Formula	Space group	System	expt.	Theory	Remark	Result
r-BN	-	wavelength: 1064	-	at 1064 nm, r2SCAN carried to HSE06's gap by Miller's rule	-	phase-matched effective d at 1064 nm in the best direction 10.93 pm/V; phase-matched d²/n³ at 1064 nm 14.51 pm²/V²; powder's d at 1064 nm 8.29 pm/V; largest d for like polarisations at 1064 nm 11.97 pm/V
La3Mg2Ag3Cd	Amm2	(102) slab	-	r²SCAN	-	surface energy 0.9 J/m²
ScTa3N6	R-3	-	-	r²SCAN	without LO-TO splitting	highest zone-center phonon frequency 814 cm⁻¹
MgAuIn	F-43m	compare: mixture	-	LDA against the same mixture	-	energy in LDA above the mixture of its competing phases -23 meV per atom
Li2NiGa	F-43m	-	-	r²SCAN	-	net magnetic moment 0.0 μB per atom
Na2TiTeO6	R3	temperature: 300	-	r²SCAN	-	share of the heat-carrying phonons' scattering that is by four-phonon collisions at 300 K by the Boltzmann equation in r2SCAN 6 %; free path beyond which half of the heat is carried at 300 K by the Boltzmann equation in r2SCAN 30.3 nm
MgHgCd	P4mm	-	-	r2SCAN, for the best-conducting or the mean polarisation	-	energy of the lowest plasmon for the best-conducting or the mean polarisation 8.58 eV
CsYTe2	R-3m	-	-	r2SCAN+rVV10	-	density 5.08 g/cm³; energy above competing phases 10 meV/atom; cohesive energy 4.20 eV/atom
NaLi5As2	R-3m	-	-	r2SCAN, of the electrons alone, at long wavelengths	-	refractive index 2.661; birefringence 0.011
Na3YBr6	P2_1/c	-	-	r2SCAN+rVV10	-	lowest optical vibration 20 cm⁻¹; highest vibration at Γ, with the longitudinal shift 241 cm⁻¹; frequency of Na in step with its own copies 136 cm⁻¹
LaAl2Ge2	P-3m1	-	volume 22.43 Å³/atom (diffraction)	r2SCAN+rVV10	-	volume 22 Å³ per atom
Nd2W2O7(TeO3)2	P-1	-	-	r2SCAN, of the electrons alone, at long wavelengths	-	refractive index 2.077; birefringence 0.109
LaRe2Si2	Imma	-	-	PBEsol, fully quasi-harmonic	-	mean linear thermal expansion at 300 K in the full quasi-harmonic approximation by PBEsol 6.3 10⁻⁶/K
Rb2Sr(CO3)2	R-3m	-	-	r2SCAN, of the electrons alone, at long wavelengths	-	refractive index 1.572; birefringence 0.152
Sc(SCN)Cl2	Pmc21	-	-	r2SCAN, of the electrons alone, at long wavelengths	-	birefringence 0.268; refractive index 1.912
K3NbS4	I-43m	-	-	r2SCAN with independent particles and HSE06's gap	-	electronic permittivity by independent particles 4.28; Abbe number 9.9; spread of the onset of absorption between polarisations 0.00 eV; limiting solar efficiency of a film 500 nm thick 3.2 %; absorption coefficient at 589 nm 0.00 per μm